## zirconium(II) iodide (space group P63/mmc, no. 194)
r²SCAN+D4 results
B0: 26 GPa

## MoS4W (space group P-6m2, no. 187)
DD-r²SCANH with spin-orbit coupling results
calculated energy gap: 1.36 eV
expt.: MoS4W (alloy, P63/mmc): band gap = 1.4 eV (photoluminescence at ambient conditions)

## CrO3Ti (space group C2, no. 5)
r²SCAN+U results
total magnetic moment per atom: 0.00 μB/atom

## AlHfNbZr (space group Amm2, no. 38)
r2SCAN results
ρ_calc: 8.27 g cm⁻³
energy relative to competing phases: 46 meV per atom
cohesive energy: 5.77 eV/atom
DOS(EF): 0.72 per eV per atom

## CsCl-type lithium auride (space group Pm-3m, no. 221), spin-restricted
r²SCAN+rVV10 results
mean atomic volume: 14.5 Å^3/atom

## AlGaTe4Tl2 (space group I-42m, no. 121)
DD-r²SCANH with spin-orbit coupling results
lowest direct band-to-band transition energy minus band gap in DD-r2SCANH: 0.01 eV

## Ba7Cd2Zn4Hf4O21 (space group I-4m2)
a fit to the RPA's screening (on r²SCAN's bands) results
screening wave vector: 1.37 Å⁻¹

## AlFe2LiO8Rh2 (space group P43212, no. 96), temperature: 300, grain: 50
r²SCAN+U results
four-phonon contribution to the total scattering rate of heat-carrying phonons at 300 K (BTE, r2SCAN+U): 2.2 %
Λ50 (r2SCAN+U phonon BTE, 300 K): 238.7 nm
r2SCAN+U lattice thermal conductivity at 300 K for a grain size of 50 nm, normalized to the bulk value: 23 %

## AlO2Tl (space group R32, no. 155)
r²SCAN+rVV10 results
mean atomic volume: 14.6 Å^3/atom
expt.: AlO2Tl (R-3m): volume = 14.90 Å³/atom (diffraction)

## Mg4O12Ta2W (space group R-3, no. 148)
r²SCAN, of the electrons alone, at long wavelengths results
birefringence Δn: 0.079
optical index n: 2.109

## cubic perovskite SrNbO3 (space group Pm-3m), (100) surface
r2SCAN results
surface formation energy: 1.31 J m-2

## AlCsTe2 (space group C2/c, no. 15), temperature: 300
r²SCAN+rVV10 results
lattice thermal conductivity along the c axis at 300 K (BTE, r2SCAN): 0.28 W/(m·K)

## K5Ge2Se5 (space group P-1)
r²SCAN+rVV10 results
total magnetic moment per atom: 0.00 μB/atom

## MgS2Zn (space group Pna21, no. 33)
HSE06 results
calculated minimum vertical gap between the valence and conduction bands: 3.96 eV
ρ_calc: 2.99 g cm⁻³
energy relative to competing phases: 14 meV per atom

## CdNi2O4 (space group R-3m, no. 166)
r2SCAN results
remark: the magnetic order is undecided
maximum atomic magnetic moment μ_max: 1.12 Bohr magnetons
magnetization: 0.00 T
abs(P(EF)): 0.00 %

## Ca2O14V5 (space group P1, no. 1)
r²SCAN+U results
calculated energy gap: 1.24 eV